Formula; Symmetry; Case; Functional; Remark; Result; measured
rock-salt TiC; Fm-3m; +1.5% uniaxial strain along [001]; PBEsol+DMFT; -; "largest lasting moment of a d shell in the paramagnet 0.000 μB; largest instantaneous moment of a d shell 1.484 μB; mass enhancement of the quasiparticles 1.039"; -
HfV2C2; R-3m; -; PBEsol; -; "lowest optical phonon at the zone centre (negative if imaginary) 149.8 cm⁻¹; resistivity from phonons at 300 K (in the basal plane) 27.62 μΩ cm; resistivity from phonons at 300 K (along c) 36.17 μΩ cm; electron-phonon coupling constant λ 0.271; electrons' mean free path at 300 K 7.699 nm"; -
SnGe3Si6; Imm2; -; r2SCAN; -; "lattice constant a 3.963 Å; lattice constant b 3.964 Å; lattice constant c 28.18 Å; density 3.790 g/cm³; mean distance to the nearest neighbour 2.410 Å"; -
CuNiO2; C2/m; -; LDA; -; "density of states within about 0.2 eV of the Fermi level 0.364 states/eV per atom; mean Fermi velocity 2.349 10⁵ m/s; spin polarisation near the Fermi level 51.34 %; largest spin moment on one atom 1.003 μB"; -
cadmium metatitanate; R3c; same cell size and shape as MgTiO3; PBEsol; without LO-TO splitting; top optical phonon 879 cm⁻¹; unstrained CdTiO3 (R-3): highest zone-centre phonon = 694 cm⁻¹ (powder, Raman spectroscopy)
NiCuTe; F-43m; -2% (001) biaxial strain; r²SCAN+SOC; -; "density of states within about 0.2 eV of the Fermi level 0.510 states/eV per atom; mean Fermi velocity 5.851 10⁵ m/s; energy relative to the unstrained cell 3.425 meV/atom; mean in-plane stress, positive in tension -1.464 GPa"; -
In3SbSe2; I4/mmm; under uniaxial strain of +2.4% in the [110] direction; r²SCAN-L; -; "density of states within about 0.2 eV of the Fermi level 0.318 states/eV per atom; energy relative to the unstrained cell 2.710 meV/atom; uniaxial stress, positive in tension 1.563 GPa"; -
HgNi; Pm-3m; -2.25% biaxial strain in the (001) plane, other dimensions held; HSE06; -; calculated band gap 0.0 eV; -
defect chalcopyrite manganese gallium sulfide; -; -; PBEsol+DMFT; -; "largest lasting moment of a d shell in the paramagnet 4.784 μB; largest instantaneous moment of a d shell 4.807 μB"; -
Li2InAlSe4; I-4; -; HISS; -; calculated band gap 3.6 eV; -
CdZn3Se4; R3m; +2.4% (11-20) biaxial strain; PET-OMAD-S (machine-learned potential); -; volume 24 Å³ per atom; -
Na4RaP2; R-3m; -; r2SCAN; -; lowest optical phonon at the zone centre (negative if imaginary) 57.63 cm⁻¹; -
InAl3N3Sb; Pm; same cell size and shape as InAl3N3As; SevenNet-0 (machine-learned potential); without LO-TO splitting; top optical phonon 687 cm⁻¹; -
W4Nb3; R-3m; on the lattice of Ta4Nb3; HSE06; -; density of states within about 0.2 eV of the Fermi level 0.537 states/eV per atom; -
PdNiGe; P4/nmm; -; r2SCAN; -; "resistivity from phonons at 300 K (in the basal plane) 11.44 μΩ cm; resistivity from phonons at 300 K (along c) 12.27 μΩ cm; electron-phonon coupling constant λ 0.122; electrons' mean free path at 300 K 25.19 nm"; -
Ag2SiSe3; Cmc21; -; PBEsol; -; mean electron mass 0.09 electron masses; -
Ta4RuCo; I422; -; r2SCAN; -; "density of states within about 0.2 eV of the Fermi level 0.869 states/eV per atom; shear modulus (Hill average) 65.84 GPa; Young's modulus (Hill average) 180.6 GPa; elastic constant C11 338.7 GPa; elastic constant C12 213.2 GPa; elastic constant C13 157.7 GPa"; -
Zr5Zn; P-62m; -; r2SCAN; -; volume 22 Å³ per atom; -
HfCo2B2; I4/mmm; -; PBEsol; -; volume 10 Å³ per atom; -
Rb2HfCl4Br2; I4/m; -; DD-RSH-CAM; -; calculated smallest direct gap 7.094 eV; -
Y2S2Se; Immm; -; WC; -; energy of formation -2.2 eV per atom; -
KRb2P; Fm-3m; -; r2SCAN; -; "shear modulus (Hill average) 5.57 GPa; Young's modulus (Hill average) 14.96 GPa; elastic constant C11 16.89 GPa; elastic constant C12 15.42 GPa; elastic constant C44 15.22 GPa"; -
InGa2Al3P6; Pmm2; -; PET-OMAD-S (machine-learned potential); without LO-TO splitting; top optical phonon 440 cm⁻¹; -
CoCN2; R-3m; -; r²SCAN+rVV10; -; volume 9 Å³ per atom; CoCN2 (P63/mmc): volume = 10.49 Å³/atom (293 K, diffraction)